Simulation summary

Formula & Space group & Case & Method & Lowest ω_opt(Γ) (< 0 if imaginary) [1/cm] & Tr(κ_L)/3 at room temperature [W m⁻¹ K⁻¹] & 300 K lattice thermal conductivity (LTC) transverse to the c axis [W m⁻¹ K⁻¹] & Lattice contribution to the c-axis thermal conductivity at room temperature [W m⁻¹ K⁻¹] & κ_l,avg (300 K, no isotope scattering) [W m⁻¹ K⁻¹] & experimental value \\
\hline
wurtzite ZnTe & P63mc & -0.75% biaxial strain in the (10-10) plane & r2SCAN & 41.53 & 17.51 & 17.38 & 17.77 & 18.17 & unstrained ZnTe (F-43m): thermal conductivity 13.21 W/(m K) (295 K, photopyroelectric diffusivity and effusivity), thermal conductivity 18 W/(m K) (300 K, lattice part); unstrained ZnTe (cubic, F-43m): thermal conductivity 0.18 W/(cm K) (300 K) \\